Simulation summary

monoclinic cobalt pyrophosphate [P21/c, no. 14]; DFT-r2SCAN (remark: not the ground state); V/N: 10.7 Å^3/atom [lab value: volume = 10.99 Å³/atom (173 K, diffraction)]
orthorhombic ordered W0.25Mo0.75C [Pmn21, no. 31], (100) surface, d_slab = 7.2 Å; DFT-r2SCAN; calculated energy gap: 0.00 eV
IrCo5 [Cm], (010) surface, 3.8 Å film; DFT-HSE06; net spin moment: 1.90 Bohr magnetons per atom
monoclinic arsenic telluride, vanadium substitutional on Te (site 1 of 3), x_V = 16.7%; rVV10; lattice parameter a: 12.69 Å; b-axis length: 4.015 Å; cell parameter along the c axis: 11.35 Å; mean dopant–neighbour distance over the 3 closest atoms: 2.535 Å; lattice volume change on a per-atom basis: -8.284 %
tetragonal Mg4ZnGa [P4/mmm, no. 123], (110) surface, d_slab = 4.6 Å; DFT-r2SCAN; work function φ: 3.57 eV
tetragonal Mg4AgGa5 [P4/mmm, no. 123], (101) surface, d_slab = 8.9 Å; DFT-PBEsol (remark: doubtful); specific surface energy: 0.88 J/m^2
orthorhombic ScMoNi6 [Pmm2, no. 25], Cr substitutional on Mo, 1 of 4 replaced; PET-OMat-S (machine-learned potential); ΔE_sub: 0.57 eV
MgNiP [P4/nmm], (100) surface, 11.3 Å film; DFT-PBEsol; work function φ: 4.24 eV
Mg2Pd3Sn2 [R3m], Li substituting for Pd (site 2 of 3), 1 in 12; DFT-PBEsol; density of states within about 0.4 eV of the Fermi energy: 0.376 states/eV per atom
A-site-ordered perovskite YCr4Cu3O12, neutral antisite Y on the Cu sublattice, 40 atoms per supercell; DFT-r2SCAN (remark: doubtful); average outward breathing displacement of the defect's nearest neighbours: 0.170 Å; greatest distance moved by any host atom: 0.177 Å
rhombohedral Be6NiZn [R-3m, no. 166], (11-20) surface, d_slab = 3.7 Å; r²SCAN+rVV10; specific surface energy: 1.91 J/m^2
orthorhombic Mg4La2IrCu [Amm2, no. 38], neutral Mg vacancy (next to 2 Cu, 1 Ir, 5 La and 4 Mg), 24 atoms per supercell; DFT-r2SCAN; density of states within about 0.4 eV of the Fermi energy: 0.603 states/eV per atom